Simulation summary

BSe (R-3m) was studied in HSE06, where its calculated direct band gap equals 3.944 eV.
Within LDA, Li2BaGeSTeSe2 (Cm) is found to have an atomic volume of 25 Å³ per atom.
HfPd5 (Cmmm) was studied in PET-OMat-S (machine-learned potential), where its formation energy per atom equals -0.6 eV/atom.
Ba2Sb2O7 (C2/m, No. 12) (lattice fixed to that of Ba2As2O7) was studied in r2SCAN, where its calculated band gap E_g equals 3.0 eV.
Within LAK, Pb3SnSe2Te2 (P4/mmm, No. 123) (remark: doubtful: it includes the strain energy of another functional's geometry) is found to have a formation energy per atom of -0.4 eV/atom.
Zn2HgS2Te (I-4m2, No. 119) was studied in AM05, where its electron band mass equals 0.07 m_0.
Within PBEsol, NbCo4Ti5 (P4/mmm) is found to have an atomic volume of 14 Å³ per atom.
Within r2SCAN, InAl7N2P6 (Pmm2, No. 25) is found to have a cell parameter a of 3.708 Å, a b of 7.456 Å, a lattice parameter c of 10.46 Å, a volumetric mass density of 2.972 g/cm^3, an average nearest-neighbour interatomic distance of 2.172 Å and a distance from aluminum to the closest atom in its first coordination shell of 1.982 Å.
Within LDA, ZrRhAl5 (P4/mmm, No. 123) is found to have a formation energy per atom of -0.7 eV/atom.
ZrTi2C3 (Immm) (+3.6% shear strain between [100] and [001]) was studied in r2SCAN, where its average nearest-neighbour interatomic distance equals 2.162 Å, its distance from titanium to the closest atom in its first coordination shell equals 2.134 Å and its maximum first-shell Ti–neighbour separation r_max equals 2.281 Å.
Within HSE06, FeCo3Pd (P1) (Cm order) is found to have a magnetic moment per atom of 1.9 μB/atom.
Measurements on NbS (P-6m2) find a volume of 15.55 Å³/atom (diffraction). NbS (P-6m2, No. 187) was studied in PET-MAD-S 1.6 (machine-learned potential), where its atomic volume equals 16 Å³ per atom.